reedmergnerite (NaSi3BO8) / r2SCAN / atomic volume 11.3 Å³/atom; vs measured: volume 11.33 Å³/atom (diffraction)
Pd5Pb4 in P-3m1, #164, (0001) slab / r2SCAN+rVV10 / workfunction 3.79 eV
CaIr2Si2 in I4/mmm, #139 / r2SCAN / ΔEf -1.02 eV/atom
Zr2HgBiN in P3m1 / r2SCAN / ΔEf -0.83 eV/atom
Cd2SF2 in P-3m1, #164 / HSE06 / calculated band gap 2.22 eV
UHfN2 in R-3m / r2SCAN / atomic volume 13.1 Å³/atom
Y2Rh3Ge in R-3m, #166, (01-12) slab / r2SCAN / workfunction 3.67 eV
SiHCl3 / PBE-D3 / lattice energy E_latt 43.9 kJ mol⁻¹ / volumetric mass density 1.80 g/cm3